Ba2ZrPbO6 in P4/mmm / GGA-PBEsol / elastic stiffness coefficient c33: 272.4 GPa / elastic stiffness coefficient c44: 71.11 GPa / polycrystalline Poisson's ratio ν (Hill average): 0.257 / vL (polycrystal): 5.840 km/s / polycrystalline transverse sound velocity: 3.338 km/s / Debye characteristic temperature from elastic data: 446.8 K
Li2SnWO6 in P4/m / GGA-PBEsol / elastic stiffness coefficient c33: 452.3 GPa / elastic stiffness coefficient c44: 62.79 GPa
YIr5 in P6/mmm / GGA-PBEsol / elastic stiffness coefficient c33: 542.7 GPa / elastic stiffness coefficient c44: 106.8 GPa / polycrystalline Poisson's ratio ν (Hill average): 0.307 / vL (polycrystal): 4.907 km/s / polycrystalline transverse sound velocity: 2.588 km/s / Debye characteristic temperature from elastic data: 335.4 K
MgHfO3 in R32 / GGA-PBEsol / elastic stiffness coefficient c33: 260.4 GPa / elastic stiffness coefficient c44: 76.70 GPa / polycrystalline Poisson's ratio ν (Hill average): 0.298 / vL (polycrystal): 6.066 km/s / polycrystalline transverse sound velocity: 3.254 km/s / Debye characteristic temperature from elastic data: 481.4 K
Al2AsP in P-4m2 / r2SCAN meta-GGA / elastic stiffness coefficient c33: 126.3 GPa / elastic stiffness coefficient c44: 62.25 GPa / polycrystalline Poisson's ratio ν (Hill average): 0.257 / Vickers hardness HV from an empirical formula: 7.290 GPa / vL (polycrystal): 6.940 km/s / polycrystalline transverse sound velocity: 3.971 km/s
CuGeO2 in P4/nmm / rVV10 / elastic stiffness coefficient c33: 28.22 GPa / elastic stiffness coefficient c44: 3.12 GPa / polycrystalline Poisson's ratio ν (Hill average): 0.329
Cu2AlGaO4 in P-3m1 / GGA-PBEsol / elastic stiffness coefficient c33: 538.9 GPa / elastic stiffness coefficient c44: 33.50 GPa / polycrystalline Poisson's ratio ν (Hill average): 0.321 / vL (polycrystal): 6.845 km/s / polycrystalline transverse sound velocity: 3.513 km/s / Debye characteristic temperature from elastic data: 536.1 K
SnNb2S6 in P-3m1 / PBE+D3(BJ) / elastic stiffness coefficient c33: 48.83 GPa / elastic stiffness coefficient c44: 16.81 GPa
Ba2HfZrO6 in P4/mmm / GGA-PBE / elastic stiffness coefficient c33: 299.2 GPa / elastic stiffness coefficient c44: 86.44 GPa
In2AlSb3 in P-3m1 / GGA-PBEsol / elastic stiffness coefficient c33: 67.19 GPa / elastic stiffness coefficient c44: 33.03 GPa / polycrystalline Poisson's ratio ν (Hill average): 0.402 / vL (polycrystal): 3.382 km/s / polycrystalline transverse sound velocity: 1.368 km/s / Debye characteristic temperature from elastic data: 155.7 K
NaBi in P4/mmm / GGA-PBE / elastic stiffness coefficient c33: 47.60 GPa / elastic stiffness coefficient c44: 10.73 GPa / polycrystalline Poisson's ratio ν (Hill average): 0.279 / vL (polycrystal): 2.724 km/s / polycrystalline transverse sound velocity: 1.508 km/s / Debye characteristic temperature from elastic data: 162.6 K [expt.: Debye temperature 140 K (tetragonal, calorimetric, low-temperature heat capacity)]
NaAsSe2 in R-3m / GGA-PBEsol / elastic stiffness coefficient c33: 66.22 GPa / elastic stiffness coefficient c44: 25.47 GPa / polycrystalline Poisson's ratio ν (Hill average): 0.245 / vL (polycrystal): 4.169 km/s / polycrystalline transverse sound velocity: 2.422 km/s / Debye characteristic temperature from elastic data: 282.9 K